At the DFT (LDA) level, L12 PtCo$_3$ shows a bulk modulus of 260 GPa.
According to DFT (PBEsol), LaGe (space group P2$_1$/m, #11) has a volume of 26.0 Å³/atom. In the lab, LaGe (Cmcm) shows a volume of 26.46 Å³/atom (diffraction).
According to r²SCAN+rVV10, Ti$_4$InO$_2$S (space group P$\bar{6}$m2, #187) has a volume of 13.3 Å³/atom.
At the SevenNet-l3i5 (machine-learned potential) level, LaLuY2O6 (space group Pm) shows a volume of 14.3 Å³/atom.
At the DFT (PBEsol) level, RbRaF$_6$ (space group Pm$\bar{3}$, #200) (remark: without LO-TO splitting) shows a highest zone-center phonon of 330 cm-1.
According to DFT (r2SCAN), Mn$_2$OsC$_6$As$_6$ (space group P$\bar{3}$1m, #162) has a magnetic moment of 0.67 μB/atom.
According to DFT (r2SCAN), CaMg2SbAs (space group P3m1) has a formation energy of -0.99 eV/atom.
At the DFT (r2SCAN) level, MgSc$_2$Pd$_3$ (space group P4/mmm, #123) (P = 2.5 GPa) shows a lattice constant a of 3.255 Å, a lattice constant c of 9.547 Å, a density of 7.118 g/cm³, a mean distance to the nearest neighbour of 2.789 Å, a shortest distance from Pd to its first shell of neighbours of 2.773 Å and a longest distance from Pd to its first shell of neighbours of 3.255 Å.
According to DFT (PBEsol), Zn4AsPN6 (space group Cm) (+1% biaxial strain in the (010) plane) has an energy relative to the unstrained cell of 2.343 meV/atom and a mean in-plane stress, positive in tension of 3.423 GPa.
According to DFT (PBEsol), CaAgZnSi$_2$ (space group I$\bar{4}$m2, #119) ((001) plane strained biaxially by +3%) has a lowest optical phonon at the zone centre (negative if imaginary) of 68.85 cm⁻¹.
At the DFT (PBEsol) level, CsIn$_2$ClBr$_2$ (space group I4/mmm, #139) shows an elastic constant C44 of 0.14 GPa.
At the DFT (r2SCAN) level, Ta$_2$AgPt$_5$ (space group P4/mmm, #123) shows a density of states within about 0.2 eV of the Fermi level of 0.346 states/eV per atom.